DFT results

Formula	Space group	System	Method	Computed band gap [eV]	experiment
(100)-oriented Y₂Ni₂Cu₃ surface	C2/m, monoclinic	8.8 Å film	DFT-PBEsol	0.0	-
(10-10)-oriented NaTl₂CrCl₆ surface	P-3m1, trigonal	6.0 Å film	DFT-HSE06	3.9	-
ScNbO₄	Cmcm, orthorhombic	-	r2SCANh	4.9	ScNbO4 (monoclinic wolframite-type, P2/c): band gap 4.8 eV (powder, UV-vis diffuse reflectance)
(010)-oriented Mg₂C₃ surface	C2/m, monoclinic	14.0 Å film	r2SCAN+rVV10	2.1	-